Calculated properties

compound & symmetry & functional & formation enthalpy [eV/atom] & measured \\
\hline
Ba$_3$RhAg$_2$ & Pnma, orthorhombic & r2SCAN & -0.24 & - \\
HfNi$_4$Sn & F$\bar{4}$3m, cubic & r2SCAN & -0.36 & - \\
PtAg$_2$Zn$_5$ & I4/mmm, tetragonal & r2SCAN & -0.21 & - \\
YBiMg$_2$O$_6$ & R3, rhombohedral & r2SCAN & -2.49 & - \\
NiAuGa2Te4 & I-4 & r2SCAN+rVV10 & -0.21 & - \\
Fr$_2$PuCl$_6$ & P$\bar{3}$m1, trigonal & r2SCAN+U & -2.23 & - \\
Cu$_3$ZnW$_4$O$_{16}$ & P1, triclinic & r2SCAN & -1.88 & - \\
Li$_2$YSbS$_4$ & Imma, orthorhombic & r2SCAN & -1.42 & - \\
NaTi$_2$I$_6$ & C2, monoclinic & r2SCAN+U+rVV10 & -1.05 & - \\
Ag$_3$CrBr$_2$F$_6$ & P$\bar{1}$, triclinic & r2SCAN+U & -1.62 & - \\
Ag$_5$GaBr$_8$ & I$\bar{4}$m2, tetragonal & r2SCAN+rVV10 & -0.50 & - \\
K2BrF8 & C2/m & r2SCAN & -1.66 & - \\
Tl$_3$Ac$_2$NpSe$_6$ & C2/m, monoclinic & r2SCAN+rVV10 & -1.54 & - \\
Ca$_{16}$PdAl$_{12}$ & Cm, monoclinic & r2SCAN & -0.21 & - \\
Mg$_8$Pd$_2$Sn & Imm2, orthorhombic & r2SCAN & -0.32 & - \\
SrCa$_2$Rh & Pnma, orthorhombic & r2SCAN & -0.25 & - \\
indium(III) antimonide (InSb) & P4$_2$/mnm, tetragonal & r2SCAN+rVV10 & -0.12 & InSb (F-43m): formation enthalpy = -30.5 kJ/mol (298.15 K) \\
La$_6$AsTe$_3$S$_2$ & C2/m, monoclinic & r2SCAN+rVV10 & -2.07 & - \\
Bi$_2$NiCoO$_6$ & P2$_1$/c, monoclinic & r2SCAN+U & -1.21 & - \\
In(NH$_3$)$_3$Cl$_3$ & P$\bar{1}$, triclinic & r2SCAN+rVV10 & -0.76 & - \\
SrPtZn & Pnma, orthorhombic & r2SCAN & -0.77 & - \\
low-temperature germanium(IV) sulfide & Fdd2, orthorhombic & r2SCAN+rVV10 & -0.39 & GeS2 (P21/c): formation enthalpy = -125 kJ/mol (at 298 K, by fluorine bomb calorimetry) \\
C$_{17}$H$_{26}$N$_2$O$_9$ & P1, triclinic & r2SCAN+rVV10 & -0.43 & - \\
Ti$_5$CoAs$_2$ & I4/mcm, tetragonal & r2SCAN & -0.74 & - \\